Simulation summary

According to DFT (r2SCAN), Hf2MoCN2 (P3m1) (-1.5% biaxial strain in the (0001) plane) has a density of states within about 0.2 eV of the Fermi level of 0.327 states/eV per atom. According to DFT (PBE), TaTi (Cmmm, no. 65) (uniaxial strain ε = -1.2% along [100]) has a density of states within about 0.2 eV of the Fermi level of 1.795 states/eV per atom, a mean Fermi velocity of 3.484 10⁵ m/s, an energy relative to the unstrained cell of 0.444 meV/atom and a uniaxial stress, positive in tension of -0.867 GPa. According to DFT (r2SCAN), AuCoMg4Li2 (R-3m, no. 166) (uniaxial strain ε = +1.2% along [0001]) has a density of states within about 0.2 eV of the Fermi level of 0.502 states/eV per atom. According to DFT (PBE), Mg3Ag4In (R-3m) (+1% biaxial strain in the (0001) plane, other dimensions held) has a density of states within about 0.2 eV of the Fermi level of 0.257 states/eV per atom. At the rev-vdW-DF2 level, ZrMoSe3Te (P3m1) (-2.4% biaxial strain in the (0001) plane) shows a density of states within about 0.2 eV of the Fermi level of 0.641 states/eV per atom, an energy relative to the unstrained cell of 10.08 meV/atom and a mean in-plane stress, positive in tension of -2.848 GPa. At the DFT (PBEsol) level, Fe2Ca2OS2F2 (I4/mmm, no. 139) (same cell size and shape as Sr2Fe2OS2F2) (remark: doubtful) shows a density of states within about 0.2 eV of the Fermi level of 0.545 states/eV per atom and a spin polarisation near the Fermi level of -30.39 %. At the DFT (LDA) level, LaB2 (I4/mmm, no. 139) (same cell size and shape as LaC2) shows a density of states within about 0.2 eV of the Fermi level of 0.430 states/eV per atom and a mean Fermi velocity of 6.866 10⁵ m/s. Measurements on OsB2 (Pmmn) at ambient pressure find a melting point of 1870 °C. At the DFT (r2SCAN) level, orthorhombic osmium diboride (pressure: 8 GPa) shows a density of states within about 0.2 eV of the Fermi level of 0.184 states/eV per atom and a melting point of 2247 K. At the DFT (PBE) level, Ti2VTa2C5 (R-3m) (+0.75% biaxial strain in the (0001) plane) (remark: doubtful: the k-mesh, or the interpolation on it, may be too coarse) shows a density of states within about 0.2 eV of the Fermi level of 0.356 states/eV per atom. According to DFT (PBE), C11b niobium disilicide has a density of states within about 0.2 eV of the Fermi level of 0.318 states/eV per atom and a mean Fermi velocity of 6.632 10⁵ m/s. At the DFT (PBEsol) level, SnMnCu2Te4 (I-42m, no. 121) (pressure: 4 GPa) shows a density of states within about 0.2 eV of the Fermi level of 0.296 states/eV per atom, a spin polarisation near the Fermi level of 1.25 % and a largest spin moment on one atom of 3.734 μB. According to DFT (PBEsol), WNb4Si5 (R-3m, no. 166) has a density of states within about 0.2 eV of the Fermi level of 0.633 states/eV per atom. According to DFT (LDA), hcp Hf (P63/mmc) has a density of states within about 0.2 eV of the Fermi level of 0.820 states/eV per atom and a mean Fermi velocity of 3.834 10⁵ m/s. In experiments on unstrained PdCo (alloy, Fm-3m), the ordered moment is 2 μB (for Co, neutron diffuse scattering). According to PW91, PdCo (P-6m2, no. 187) (same cell size and shape as CoCu) has a density of states within about 0.2 eV of the Fermi level of 0.901 states/eV per atom, a mean Fermi velocity of 4.018 10⁵ m/s, a spin polarisation near the Fermi level of -62.99 % and a largest spin moment on one atom of 1.854 μB. According to LDA (VWN), MoTaTe4 (P-6m2, no. 187) ((0001) plane strained biaxially by +2.4%) has a density of states within about 0.2 eV of the Fermi level of 0.529 states/eV per atom. According to TPSS, Cu2LiP2 (I4/mmm, no. 139) has a density of states within about 0.2 eV of the Fermi level of 0.188 states/eV per atom.